Calculated properties

r2SCAN run on CaMgHfGe2 in Cmmm, No. 65, +1% biaxial strain in the (001) plane finished: calculated band gap = 0.00 eV
PBEsol run on ZrNCl, isolated sheet, -2.4% biaxial strain in its plane finished: calculated band gap = 2.03 eV
PBE run on PbZnSSe in P3m1, No. 156 finished: calculated band gap = 0.96 eV
HSE06 run on SnO2, isolated sheet finished: calculated band gap = 4.41 eV
HSE06 run on Ti2PbSnO6 in R-3 finished: calculated band gap = 3.07 eV
PBE run on SbNbO4 in P-4m2, No. 115 (remark: doubtful: so small a gap may close between the k-points) finished: calculated band gap = 0.07 eV; vs experiment: SbNbO4 (Pna21): band gap 3.12 eV (powder)
HSE06@PBE run on LiBO2 in P2_1/c, No. 14, -2.25% uniaxial strain along [001], other dimensions held finished: calculated band gap = 7.58 eV; vs experiment: unstrained LiBO2 (P21/c): optical gap 7.56 eV (vacuum-UV transmission cutoff)
GW (G0W0@PBE) run on ScTaO4 in Cmmm, No. 65, -2% biaxial strain in the (100) plane finished: calculated band gap = 4.12 eV
PBE run on C3Si in P3m1, No. 156, +1.2% shear strain between [0001] and [1-100] finished: calculated band gap = 1.16 eV
PBEsol run on β-FeP4, -1.5% biaxial strain in the (001) plane finished: calculated band gap = 0.86 eV; vs experiment: unstrained FeP4 (monoclinic, P21/c): band gap 0.32 eV (300 K, thermal gap, twice the resistivity activation energy, resistivity vs temperature)
LDA run on Ga4AsN3 in P-43m, No. 215 finished: calculated band gap = 0.00 eV
WC run on GaBNP in P3m1 finished: calculated band gap = 0.44 eV
r2SCAN run on Zr2TiPdSi4 in Pm, No. 6, +2.4% biaxial strain in the (010) plane, other dimensions held finished: calculated band gap = 0.00 eV
PBEsol run on YSc2InN4 in R3m, No. 160 finished: calculated band gap = 0.70 eV
HSE06 run on alpha-SnSe in Pnma, +0.75% shear strain between [001] and [100] finished: calculated band gap = 0.97 eV; vs experiment: unstrained SnSe (orthorhombic, Pnma): band gap 0.9 eV
AM05 run on SiZrCrN3 in P3m1 finished: calculated band gap = 0.00 eV